Task: estimate the DFT-PBEsol result for pyrite-type magnesium ditelluride ((111) biaxial strain, ε = +1.5%) (remark: doubtful).
Answer: hole eff. mass (directional harmonic avg.) 0.532 m0

As measured, ZnTe (F-43m) has a band gap of 2.26 eV (cubic, 300 K).
Q: What does PBE+D3 give for zinc telluride [F-43m, #216]?
A: The theoretical band gap is 1.3 eV.

Task: estimate the HSE06@PBE result for a two-dimensional structure of MgCdCl4 (magnesium cadmium chloride) (uniaxial strain εyy = -1%, y in-plane and ⊥ shortest lattice vector).
Answer: electron affinity (EA) 3.1 eV

Q: What does MACE-MPA-0 (machine-learned potential) give for hexagonal potassium lithium sulfate?
A: The ΔEf is -2.1 eV atom⁻¹.

Task: estimate the DFT-PBE result for TaW4Nb3 [Cmmm] (+2.25% shear strain between [001] and [010]).
Answer: electronic DOS in a window of about ±0.2 eV centered on the Fermi energy 0.698 states/eV per atom, energy difference ΔE with respect to the unstrained lattice 2.729 meV/atom and tangential stress 2.311 GPa

Task: estimate the DFT-PBE result for TiTa2IrCo8 intermetallic [Cm, #8] ((001) biaxial strain, ε = -2%).
Answer: electronic DOS in a window of about ±0.4 eV centered on the Fermi energy 1.084 states/eV per atom, energy difference ΔE with respect to the unstrained lattice 17.91 meV/atom and mean in-plane normal stress in the tension-positive convention -12.06 GPa

Task: estimate the MACE-MPA-0+D3(BJ) (machine-learned potential) result for Sc2InGaO6 (scandium indium gallium oxide) [P-3m1, #164].
Answer: lowest optical phonon frequency at Γ (imaginary shown as negative) 46.34 cm⁻¹

Q: What does DFT-PBEsol give for titanium orthosilicate [F-43m, #216] (at 3 GPa)?
A: The average volume per atom is 20 Å^3/atom.

Task: estimate the PBE+D3(BJ) result for In4P2AsSb [P-4m2] (+1.5% biaxial strain in the (001) plane, other dimensions held).
Answer: energy difference ΔE with respect to the unstrained lattice 4.728 meV/atom and mean in-plane normal stress in the tension-positive convention 1.693 GPa

Q: What does DFT (r2SCAN) give for BeLa2Sb2Te [P-6m2] (at 1.5 GPa)?
A: The average volume per atom is 38 Å^3/atom.

Task: estimate the DFT-PBEsol result for Cu2Co2AsSb [P4mm, #99] (+1.5% [110] uniaxial strain, lateral dimensions fixed).
Answer: electronic DOS in a window of about ±0.2 eV centered on the Fermi energy 0.851 states/eV per atom, near-EF spin polarization 4.38 % and maximum site-projected spin moment 0.054 Bohr magnetons

Task: estimate the PET-OMat-S (machine-learned potential) result for HfWTi2O8 (hafnium tungsten titanium oxide) [Cmmm, #65] (uniaxial [100] strain of -2%).
Answer: average volume per atom 11 Å^3/atom

Task: estimate the DFT (r2SCAN) result for ScTiN2 (scandium titanium nitride) [P4/mmm, #123].
Answer: N(EF) 0.283 states/eV per atom, average vF 6.534 10⁵ m/s, arithmetic mean of the Voigt and Reuss shear moduli 190.8 GPa, polycrystalline Young's modulus (Hill) 456.7 GPa, single-crystal elastic constant C11 497.8 GPa and single-crystal elastic constant C12 132.1 GPa

Q: What does DFT-PBE give for Tm3NiSi3 (thulium nickel silicide) [C2/m, #12]?
A: The ΔEf is -0.8 eV atom⁻¹.

Q: What does r2SCAN+rVV10 give for hexagonal lithium zinc antimonide [P6_3mc, #186] (at 3 GPa)?
A: The hole eff. mass (directional harmonic avg.) is 0.182 m0.

Q: What does hybrid DFT (HSE06) give for In8P3As5 [Pm, #6] ((001) biaxial strain, ε = +2%)?
A: The theoretical smallest direct gap is 0.485 eV.

Task: estimate the MACE-MPA-0 (machine-learned potential) result for ScInC3N6 [R3c, #161] (remark: without LO-TO splitting).
Answer: top zone-centre optical mode 2295 cm⁻¹

Measurements on HfO2 (phase not stated) find a smallest direct gap of 5.9 eV.
Task: estimate the DFT-PBE result for anatase hafnia [I4_1/amd, #141].
Answer: theoretical smallest direct gap 4.805 eV

Q: What does DFT-PBEsol give for cubic perovskite lead metastannate [Pm-3m, #221] (uniaxial [001] strain of -2%) (remark: doubtful)?
A: The hole eff. mass (directional harmonic avg.) is 1.367 m0.

Task: estimate the PBE+D3 result for Ge3Si3N8 [Pm, #6].
Answer: hole eff. mass (directional harmonic avg.) 1.273 m0

Task: estimate the DFT-PBEsol result for In3Ga2P5 (indium gallium phosphide) [R3m, #160] (uniaxial [11-20] strain of -0.75%).
Answer: theoretical band gap 0.6 eV

As measured, CuCr2S4 (Fd-3m) has a = 9.82 Å (spinel).
Q: What does DFT-PBE give for cuprokalininite (copper thiochromite)?
A: The density ρ is 4.117 g/cc, the mean nearest-neighbour (NN) spacing is 2.302 angstrom, the cell parameter a is 9.846 angstrom and the average distance from the Cr site to its 6 nearest neighbors is 2.385 angstrom.

Task: estimate the revPBE result for CoZrP2 (cobalt zirconium phosphide) [P4/nmm, #129] (uniaxial [001] strain of +3%).
Answer: electronic DOS in a window of about ±0.2 eV centered on the Fermi energy 0.590 states/eV per atom

Task: estimate the DFT-PBEsol result for K4CuCrS4 (potassium copper chromium sulfide) [I222, #23] ((001) biaxial strain, ε = +1%).
Answer: largest S–ligand distance in the first coordination shell 2.345 angstrom and lattice strain perpendicular to the (001) planes -0.892 %

Task: estimate the DFT-PBEsol result for In2GaPAs2 [Immm] (at 1 GPa).
Answer: theoretical band gap 0.0 eV

As measured, unstrained CuS (P63/mmc) has a density of 4.6 g/cm³ (288 to 298 K).
Q: What does DFT-PBE give for copper monosulfide [P4_2/mmc, #131] (uniaxial [110] strain of -0.5%)?
A: The cell parameter a is 3.500 angstrom, the c is 5.999 angstrom, the density ρ is 4.321 g/cc, the mean nearest-neighbour (NN) spacing is 2.305 angstrom, the minimum first-shell distance around Cu is 2.305 angstrom and the largest Cu–ligand distance in the first coordination shell is 2.305 angstrom.

Task: estimate the vdW-DF-cx result for TaWS2Se2 [P3m1, #156] ((0001) biaxial strain, ε = -2.4%).
Answer: theoretical band gap 0.0 eV

Task: estimate the DFT-PBEsol result for TiMoN (titanium molybdenum nitride) [P3m1, #156].
Answer: electronic DOS in a window of about ±0.2 eV centered on the Fermi energy 0.401 states/eV per atom, average vF 4.947 10⁵ m/s, arithmetic mean of the Voigt and Reuss shear moduli 133.6 GPa, polycrystalline Young's modulus (Hill) 339.5 GPa, single-crystal elastic constant C11 461.4 GPa and single-crystal elastic constant C12 108.4 GPa

Q: What does SevenNet-l3i5 (machine-learned potential) give for Hf2PdH2 (hafnium palladium hydride) [I4/mmm, #139] ((001) biaxial strain, ε = -1.5%)?
A: The average volume per atom is 13 Å^3/atom.

Q: What does MACE-MPA-0 (machine-learned potential) give for Al2CS [R3m, #160]?
A: The arithmetic mean of the Voigt and Reuss shear moduli is 56.01 GPa, the polycrystalline Young's modulus (Hill) is 141.5 GPa, the single-crystal elastic constant C11 is 227.8 GPa, the single-crystal elastic constant C12 is 88.54 GPa, the single-crystal elastic constant C13 is 31.48 GPa and the single-crystal elastic constant C33 is 165.1 GPa.

Task: estimate the DFT-PBE result for a two-dimensional structure of molybdenum disulphide (isotropic in-plane strain of +2.4%).
Answer: lowest optical phonon frequency at Γ (imaginary shown as negative) 268.7 cm⁻¹

When AgInSe2 (I-42d) is measured, the volume is 27.00 Å³/atom (diffraction).
Q: What does PET-OMAD-S (machine-learned potential) give for silver indium diselenide [P4/nmm, #129]?
A: The average volume per atom is 22 Å^3/atom.